Calculated properties

[PET-OMat-S (machine-learned potential)] AuRu3Y2 (#166) (remark: without LO-TO splitting): highest phonon wavenumber at q = 0 (without LO–TO splitting) = 251 cm⁻¹
[LDA] SrGeF6 (strontium hexafluorogermanate) (#148) (remark: doubtful: it relaxed to a cell whose proportions differ from the given one's by over 8%): E_form = -3.43 eV per atom
[PET-OMat-S (machine-learned potential)] CoLaPb6 (#123): E_form = 0.04 eV per atom
[PBEsol+SOC] AlRhU (#189), +2.25% [0001] uniaxial strain, lateral dimensions fixed: computed VBM–CBM gap = 0.00 eV [measured: unstrained AlRhU (P-62m): band gap 0 eV (a metal, no gap)]
[PBEsol] Sn2SeTe, sheet: E_vac − E_VBM = 4.06 eV
[WC] ordered Hg0.25Zn0.75S (#160): electron effective mass m* = 0.12 m_0
[LDA] AsS3Sn (#148), using the SnPS3 cell parameters: electron effective mass m* = 0.37 m_0
[DD-r2SCANH] As7O12Sb (#1): computed VBM–CBM gap = 4.50 eV
[r2SCAN+rVV10+SOC] C10H8N2 (P21/c) (remark: doubtful): hole eff. mass (directional harmonic avg.) = 3.778 m_0
[revTPSS] Al2LaLi3 (#191): computed VBM–CBM gap = 0.00 eV
[SOGGA] ordered LaAs0.5Sb0.375P0.125 (#139), uniaxial [001] strain of +4.5%: total energy per atom referenced to zero strain = 25.06 meV per atom, uniaxial stress (tension positive) = 5.539 GPa
[r2SCAN] Cs2F6RhTl (#225): photon energy at which the absorption coefficient reaches 10 μm⁻¹ = 3.672 eV, R(589 nm) = 9.322 %, refractive index at 589 nm = 1.879, extinction coefficient at 589 nm = 0.000, refractive index at 193 nm = 1.996, extinction coefficient at 193 nm = 0.414
[rVV10] C4H5N3O2 (P1), -2% uniaxial strain along [010] (remark: doubtful): electron effective mass m* = 2.41 m_0
[r2SCAN+SOC] AgAu2Ba4Bi (#160), R3m configuration, 50% heteroatomic pairs (remark: doubtful: it includes the strain energy of another functional's geometry): total energy with respect to the R-3m-ordered phase = -3.567 meV per atom
[r2SCAN] C3Hf3NV (#8), using the Ti3VC3N cell parameters: density of states within about 0.2 eV of the Fermi energy = 0.199 states/eV per atom
[PET-OMat-S (machine-learned potential)] HfPdPb (Pnma): compression modulus = 76 GPa